Calculated properties

At the derived from HSE06, and from the study of a defect (r2SCAN+rVV10, against HSE06's band edges) level, lithium incorporated on the zinc sublattice in orthorhombic Zn6As3Br2Cl (Pbam, no. 55) shows an impurity acceptor level depth, measured from the closest band edge of 1.09 eV.

According to r2SCAN+rVV10, against HSE06's band edges, Sb on Te's site in Mg2TeSe (I-42d) has a defect donor level below the conduction band edge of 2.45 eV, an acceptor level above the VBM of 1.51 eV, a trap depth of the deepest defect level, relative to the nearest band edge of 1.51 eV, an acceptor-related emission peak energy of 1.29 eV and a classical capture barrier height in the configuration coordinate diagram of 0.88 eV.

According to HSE06, KZnH3 (C2/c) has a calculated smallest valence-to-conduction band separation at the same k-point of 5.39 eV.

According to r2SCAN+rVV10, triclinic RbKPbSnBr2Cl4 (11-1) (P-1, no. 2) (remark: perhaps lowered by a distortion) has a γ_surf of 0.24 J/m^2.

At the r2SCAN+rVV10 level, KNa2Sb (Fm-3m) shows a rigidity modulus of 16 GPa and a Young's modulus E of 39 GPa.

At the r2SCAN level, orthorhombic FeCo2NiPt2 (Cmmm, no. 65) shows a ρ_calc of 13.57 g/cm3, an energy above the lowest-energy combination of other phases of 52 meV atom⁻¹, an energy of cohesion of 5.19 eV/atom and a density of states at the Fermi level of 0.67 per eV per atom.

According to r2SCAN, cubic NiSiP (F-43m, no. 216) has a formation energy from the elements of -0.12 eV/atom.

According to r2SCAN, hexagonal Fe3Co2Si3 (P6_3/mcm, no. 193) has a ρ_calc of 6.90 g/cm3, an energy above the lowest-energy combination of other phases of 61 meV atom⁻¹, an energy of cohesion of 4.98 eV/atom and a density of states at the Fermi level of 0.44 per eV per atom.

According to HSE06, monoclinic Sr2CrWO6 (C2/m, no. 12) (remark: the magnetic order is undecided) has a site magnetic moment (max.) of 2.34 μ_B, a net magnetization of 0.19 T and a FM stabilisation energy against the most favourable competing order of 104 meV per magnetic atom.

At the r2SCAN+rVV10 level, monoclinic AgHf2Te4 (P2/m, no. 10) shows a magnetization M of 0.00 Bohr magnetons per atom.

According to r2SCAN+rVV10, monoclinic Li2MgZn5In10Te4Se18 (C2, no. 5) has a ρ_calc of 5.13 g/cm3, an energy above the lowest-energy combination of other phases of 55 meV atom⁻¹ and an energy of cohesion of 3.19 eV/atom.

According to r2SCAN, triclinic Y15Ga3TeS11 (122) (P1, no. 1) has a molecular NH3 adsorption energy (DFT, r2SCAN) of -1.06 eV.

At the r2SCAN level, LaPtGa6 (P4/mmm) shows an average volume per atom of 19.0 A^3/atom.

According to HSE06, monoclinic TiO2 (P2_1/c, no. 14) has a calculated bandgap of 3.95 eV. Experimentally, TiO2 (anatase, I41/amd) has a band gap of 3.2 eV (bulk).

At the r2SCANh level, Pb2O3 (R-3) shows an average volume per atom of 18.1 A^3/atom. In experiments on Pb2O3 (P21/c), the volume is 15.28 Å³/atom (diffraction).

At the PBEsol level, tetragonal Ni4CdGa3Bi (001) (P4/nmm, no. 129) (nonmagnetic calculation) shows a vacuum work function of 3.94 eV.

At the r2SCAN+rVV10 level, hexagonal Sr2(CN2)F2 (P6_3/mmc, no. 194) shows an average volume per atom of 16.6 A^3/atom.

According to r2SCAN, trigonal Tl2TeO6 (P321, no. 150) has a magnetization M of 0.00 Bohr magnetons per atom.

According to r2SCAN, MoGe2 (Pnma) has a rigidity modulus of 125 GPa and a Young's modulus E of 301 GPa.

According to r2SCAN+rVV10, trigonal CsTa9Te16 (P-3m1, no. 164) has a magnetization M of 0.00 Bohr magnetons per atom.

According to r2SCAN, rhombohedral Sc2HfO4S (R-3m, no. 166) has a magnetization M of 0.00 Bohr magnetons per atom.

According to r2SCAN, orthorhombic Sc5Ta2N8 (Cmcm, no. 63) has a ρ_calc of 6.93 g/cm3, an energy above the lowest-energy combination of other phases of 30 meV atom⁻¹, an energy of cohesion of 6.83 eV/atom and a density of states at the Fermi level of 0.18 per eV per atom.

At the r2SCAN level, cubic Mg2RhSb (F-43m, no. 216) shows a ρ_calc of 6.36 g/cm3, an energy above the lowest-energy combination of other phases of 291 meV atom⁻¹, an energy of cohesion of 3.13 eV/atom and a density of states at the Fermi level of 0.20 per eV per atom.

According to G₀W₀@r2SCAN, orthorhombic InS (Pnnm, no. 58) (start: r²SCAN) has a smallest direct quasiparticle gap from G0W0 on top of r2SCAN of 2.52 eV and an energy difference between the lowest direct and fundamental quasiparticle gaps (G₀W₀, r²SCAN starting point) of 0.57 eV. As measured, it has a smallest direct gap of 2.58 eV (orthorhombic, single crystal, 10 K, optical absorption).

At the band alignment in G0W0 (on r2SCAN's bands) level, the (010) surface of Ba3AlO3NHF (Pnma) (remark: about 0.7 eV more on a face of like energy) shows a G0W0 ionization potential of the most stable surface of 3.49 eV and an E_vac − E_CBM (G_0W_0) of -2.13 eV.

At the r2SCAN level, CrB-type LaGa (Cmcm) shows a calculated bandgap of 0.00 eV.

According to r2SCAN, tetragonal Zr2AgH3 (103) (P4/nmm, no. 129) has a γ_surf of 1.40 J/m^2.

According to r2SCAN, HgBe2Te3 (I-4m2) has a rigidity modulus of 28 GPa and a Young's modulus E of 70 GPa.

At the r2SCAN level, Lu7GeNb7WO32 (P2) shows an energy above the lowest-energy combination of other phases of 29 meV atom⁻¹.

At the r2SCAN level, cubic Ti12(PO4)N12 (I-43m, no. 217) shows a ρ_calc of 4.77 g/cm3, an energy above the lowest-energy combination of other phases of 89 meV atom⁻¹, an energy of cohesion of 6.42 eV/atom and a density of states at the Fermi level of 0.28 per eV per atom.

At the r2SCAN+rVV10 level, trigonal Cs2Pd4In3Ge2 (P-3m1, no. 164) (nonmagnetic calculation) shows an average volume per atom of 27.5 A^3/atom.

According to r2SCAN+rVV10, monoclinic Bi3Ga5O12 (C2/c, no. 15) has a ρ_calc of 7.69 g/cm3, an energy above the lowest-energy combination of other phases of 130 meV atom⁻¹ and an energy of cohesion of 4.58 eV/atom.